{"formula": "Mg2Cd2S3Se", "sg": "P4/mmm", "xc": "MACE-MPA-0 (machine-learned potential)", "volume [Å³ per atom]": 20.3}
{"formula": "tetragonal NbYGe", "sg": "I4/mmm", "xc": "GGA-PBEsol", "volume [Å³ per atom]": 20.4}
{"formula": "galena (PbS)", "sg": "Fm-3m", "case": "+1% biaxial strain in the (110) plane", "xc": "GGA-PBEsol", "volume [Å³ per atom]": 26.0, "experiment": "unstrained PbS (Fm-3m): volume 26.06 Å³/atom (250 K, diffraction)"}
{"formula": "rhombohedral GeSn6C", "sg": "R3m", "case": "at a pressure of 4 GPa", "xc": "PET-OMat-S (machine-learned potential)", "volume [Å³ per atom]": 28.0}